{"compound": "TiInSrO4", "space_group": "I4mm, tetragonal", "system": "under 5 GPa", "method": "PBEsol", "volume [Å³/atom]": 12.7}
{"compound": "CuAu-type BiNa", "system": "under 1 GPa", "method": "CHGNet 0.3.0 (machine-learned potential)", "volume [Å³/atom]": 28.7}
{"compound": "ZrSiO4", "space_group": "Cmmm", "experimental value": "ZrSiO4 (I41/amd): volume = 10.86 Å³/atom (diffraction)", "method": "LDA+U", "volume [Å³/atom]": 10.0}
{"compound": "yttrium orthoaluminate", "space_group": "R-3c, rhombohedral", "system": "uniaxial [0001] strain of -3.6%", "method": "MS2", "energy relative to the unstrained cell [meV/atom]": 15.46, "uniaxial stress, positive in tension [GPa]": -13.96}